Simulation summary

Cr3Si-type Nb<sub>3</sub>Al, neutral niobium vacancy, supercell size: 32 atoms, chemical potential limit: Al-rich; optB88-vdW (remark: doubtful: it includes the strain energy of another functional's geometry); defect formation energy: 1.7 eV
WGe2 (I4/mmm), (110) surface, 9.4 Å film; DFT (LDA); density of states within about 0.2 eV of the Fermi level: 0.647 states/eV per atom
CdSe, (10-10) film, about 15 Å thick; DFT-PBE; electron affinity: 4.6 eV
B2 CoFe; DFT-PBE; lattice constant a: 2.845 Å [experiment: a = 2.85 Å (simple cubic)]
tetragonal ZrO<sub>2</sub>; PW91; calculated band gap: 4.0 eV [experiment: band gap = 5.8 eV (tetragonal)]
tetragonal LaOCl(100) surface (P4/nmm), t<sub>film</sub> = 6.2 Å; DFT-PBE; ionization potential: 5.5 eV
InSbTe<sub>3</sub>, atomically thin sheet; PBE0@PBE; calculated band gap: 1.1 eV
HfZrO4 (P21/m), (010) surface, 7.1 Å film; DFT-HSE06; ionization potential: 6.9 eV
BiSb<sub>3</sub>Se<sub>2</sub>Te<sub>4</sub> (Cm); PBE+D3(BJ); lowest optical phonon at the zone centre (negative if imaginary): 41.73 cm⁻¹
InGaAlP<sub>3</sub>(010) surface (Cm), t<sub>film</sub> = 3.9 Å; DFT (LDA); ionization potential: 5.9 eV
ScAlN<sub>2</sub>(110) surface (P4/mmm), t<sub>film</sub> = 8.6 Å; SevenNet-l3i5 (machine-learned potential); surface energy: 0.8 J/m²
GeSi<sub>6</sub> (Cm), carbon at the germanium position (site 2 of 2), 1/6 substitution; RPBE (remark: doubtful: it includes the strain energy of another functional's geometry); substitution energy: 1.1 eV
Si<sub>5</sub>GeN<sub>8</sub> (Pm); DFT-PBEsol; volume: 11 Å³ per atom
α-MgH<sub>2</sub>(100) surface, t<sub>film</sub> = 11.2 Å; DFT-PBEsol; electron affinity: 2.9 eV
MnZnPd2 (Pmmm), (110) surface, 9.0 Å film; RPBE (remark: doubtful: it includes the strain energy of another functional's geometry); surface energy: 1.0 J/m²
TiO<sub>2</sub>-II (Pbcn); MACE-MPA-0 (machine-learned potential); energy of formation: -3.2 eV per atom [experiment: TiO2 (P42/mnm): formation enthalpy = -943.9 kJ/mol (298 K, CODATA review of thermochemical data)]
Y<sub>3</sub>InGa<sub>2</sub>N<sub>6</sub> (Cm); DFT-PBEsol; mean electron mass: 0.17 electron masses
Si2GeO6 (C2), neutral O interstitial, 36-atom cell, from the pure elements; DFT-PBE; defect formation energy: 2.0 eV
TaWMoSi<sub>6</sub> (Fmm2); DFT-PBEsol; density of states within about 0.2 eV of the Fermi level: 0.275 states/eV per atom
cubic BaCl<sub>2</sub>(111) surface (Fm-3m), t<sub>film</sub> = 12.8 Å; DFT-PBE; ionization potential: 7.1 eV
ScBC(11-20) surface (P6<sub>3</sub>/mmc), t<sub>film</sub> = 5.8 Å; DFT-PBEsol; work function: 3.5 eV
ZrSnSe4 (C2/m), sheet, 2 layers; DFT (LDA); work function: 6.1 eV
CaC2-type LaC<sub>2</sub>(001) surface, t<sub>film</sub> = 16.3 Å; DFT (LDA); surface energy: 1.1 J/m²
FeNiB<sub>2</sub> (Amm2), neutral iron vacancy, calculated in a cell of 24 atoms; DFT-PBEsol; density of states within about 0.4 eV of the Fermi level: 0.441 states/eV per atom; spin polarisation near the Fermi level: -1.50 %; net spin moment of the cell: 3.939 μB; largest spin moment on one atom: 0.938 μB